* MnI2, sheet: DFT-PBE (remark: not the ground state; without LO-TO splitting) maximum zone-center phonon frequency (no LO-TO splitting) 198 cm⁻¹
* D022 TiAl3: EAM (force field) (remark: doubtful: it relaxed to a cell whose proportions differ from the given one's by over 8%; without LO-TO splitting) maximum zone-center phonon frequency (no LO-TO splitting) 286 cm⁻¹
* 2H-SiGe, uniaxial strain ∥ [1-100]: -0.75%: Tersoff (force field) (remark: without LO-TO splitting) maximum zone-center phonon frequency (no LO-TO splitting) 452 cm⁻¹ [measured: Si0.5Ge0.5 (diamond-type random alloy, Fd-3m): highest zone-centre phonon 490 cm⁻¹ (film, 300 K, Raman scattering)]
* Zn2SeTe [P3m1]: RPBE (remark: without LO-TO splitting) maximum zone-center phonon frequency (no LO-TO splitting) 187 cm⁻¹